Calculated properties

r²SCAN+D3(BJ) predicts that a neutral Ti-on-Hf antisite in Hf2TiS2Se4 (P-3m1) (36-atom cell) (remark: doubtful: the average over energy may be far from the value at the Fermi level itself, and can even change the other way) has a D(E) averaged from about 0.4 eV below to about 0.4 eV above EF of 0.224 states/eV per atom.
r²SCAN gives a neutral native O interstitial in cubic Ba2MgSbO6 (#225) (periodic cell with 30 atoms) a max. displacement of host atoms of 0.498 angstrom.
r²SCAN gives the (100) surface of tetragonal trinickel silicide (#139) (t_film = 5.2 Å) an electron work function of 4.8 eV.
HSE06 predicts that a neutral Zr vacancy in LaZrGe (P4/nmm) (24-atom cell, from the pure elements) (remark: doubtful: it includes the strain energy of another functional's geometry) has a ΔEf of 1.7 eV.
SevenNet-l3i5 (machine-learned potential) gives cubic Nb7WCo16 (#215) a Debye temperature (elastic) of 371.7 K.
HSE06+D3(BJ) gives rhombohedral tantalum disulphide (#166) a mean atomic volume of 18 A^3/atom. When TaS2 (Fmm2) is measured, the volume is 35.06 Å³/atom (diffraction).
r²SCAN predicts that the (10-10) surface of Ti2CoGa3 (P63/mmc) (4.3 Å film) has a surface energy σ of 1.6 J/m^2.
TM predicts that V6WMo (P4/mmm) has a D(E) averaged from about 0.4 eV below to about 0.4 eV above EF of 1.398 states/eV per atom.
r²SCAN gives a Ge-for-N substitution in orthorhombic Al3NP2 (#44) (1 of 9 replaced) an a-axis lattice constant of 3.643 angstrom, a unit-cell parameter b of 11.00 angstrom, a unit-cell edge length c of 5.090 angstrom, a doped-site bond distance d_avg, averaged over the 4 nearest neighbours of 2.381 angstrom and a relative variation of the volume per atom of 2.958 %.
PBEsol+DMFT gives a 2D slab of RuTlOCl4 a largest local d moment surviving at long times in the paramagnet of 0.131 Bohr magnetons and a largest instantaneous d-electron local moment of 1.604 Bohr magnetons.
r²SCAN gives the (100) surface of orthorhombic antimony oxysulfide (#36) (t_film = 5.8 Å) (remark: doubtful: the cells may differ in a second way, such as a distortion that only some of them made, so their differences needn't come from the stated change) an electron affinity χ of 4.4 eV.
LDA predicts that the (10-10) surface of hexagonal UPtIn (#189) (t_film = 6.3 Å) has a net magnetization of 0.9 μB per atom.
HSE06 predicts that a neutral Sr vacancy in SrPd3Au2 (P6/mmm) (36-atom cell) has a D(E) averaged from about 0.4 eV below to about 0.4 eV above EF of 0.394 states/eV per atom.
HSE06 gives a neutral Ca vacancy defect in tetragonal CaPd2GeSi (#129) (30 atoms per supercell, pure elements as reference) (remark: doubtful: it includes the strain energy of another functional's geometry) a ΔEf of 3.5 eV.
r²SCAN gives tetragonal ZrMoN (#129) a D(E) averaged from about 0.2 eV below to about 0.2 eV above EF of 0.396 states/eV per atom.
SCAN+rVV10 gives a neutral Al vacancy (site 2 of 2) in AlB2P3 (P3m1) (36-atom cell) a calculated occupied-unoccupied gap of 0.000 eV.
HISS predicts that a 2D slab of rhombohedral WSTe (#160) (2-layer) (remark: doubtful) has an electron affinity χ of 2.9 eV.
PBEsol predicts that the (110) surface of tetragonal VPd2Ag (#123) (t_film = 5.9 Å) has a surface energy σ of 1.8 J/m^2.
LDA (VWN) gives orthorhombic VCr (#65) a D(E) averaged from about 0.2 eV below to about 0.2 eV above EF of 0.902 states/eV per atom and an avg. Fermi velocity vF of 4.679 10⁵ m/s.
PET-OMAD-S (machine-learned potential) predicts that a neutral Au-on-Pt antisite (site 2 of 2) in Pt4AuZn10 (C2/m) (45-atom cell, from the pure elements) has a ΔEf of 0.6 eV.
PBEsol predicts that a (0001) slab of Cu2Sn3 (thickness of about 13 Å, with substitution of the outermost Sn by Sb) has an average nearest-neighbor distance of 2.654 angstrom, a thickness between the outermost atoms of 10.83 angstrom and a distance from a substituted site to the nearest host atom in the film of 2.683 angstrom.
LDA predicts that a neutral Te vacancy defect (next to 4 Zn) in rhombohedral MgZn6Se5Te2 (#160) (42 atoms per supercell, pure elements as reference) (remark: doubtful: the cell isn't fully relaxed) has a ΔEf of 2.8 eV.
HSE06 predicts that a Ga-for-Si substitution in hexagonal SrAuSi (#187) (1 of 8 replaced) has a D(E) averaged from about 0.4 eV below to about 0.4 eV above EF of 0.452 states/eV per atom.
r²SCAN gives a neutral B vacancy (site 1 of 2) in NpB6 (P4/mmm) (28-atom cell) (remark: doubtful) a total spin magnetic moment of the cell of 0.000 Bohr magnetons and a largest local spin magnetic moment μ_spin of 3.784 Bohr magnetons.
r²SCAN+rVV10 gives full-Heusler HfPd2Sn a mean atomic volume of 17 A^3/atom.
HSE06 gives the (11-20) surface of trigonal dilithium hexafluorozirconate (t_film = 10.0 Å) a calculated Eg of 8.1 eV.
PET-OMat-S (machine-learned potential) gives orthorhombic Mg3DyY2ZnSi2 (#38) a heat of formation of -0.5 eV per atom.
AM05 gives cubic LaAg4Sn (#216) a D(E) averaged from about 0.4 eV below to about 0.4 eV above EF of 0.487 states/eV per atom.
HSE06 gives the (101) surface of tetragonal ZrPd5In4 (#123) (t_film = 9.8 Å) an electron work function of 4.5 eV.
r²SCAN predicts that a neutral S vacancy defect (site 4 of 6) in rhombohedral Cd7S6Se (#160) (periodic cell with 42 atoms) has an average outward displacement of the defect's nearest neighbors of -0.288 angstrom and a max. displacement of host atoms of 0.633 angstrom.
r²SCAN predicts that cubic NbNi4Al (#216) has an a-axis lattice constant of 6.637 angstrom, a D_calc of 8.058 g/cm^3, an average nearest-neighbor distance of 2.480 angstrom and a mean nearest-neighbour (NN) distance of niobium for a coordination number of 16 of 2.782 angstrom.
PBEsol predicts that orthorhombic AuCu2SbS4 (#42) has a mean atomic volume of 20 A^3/atom.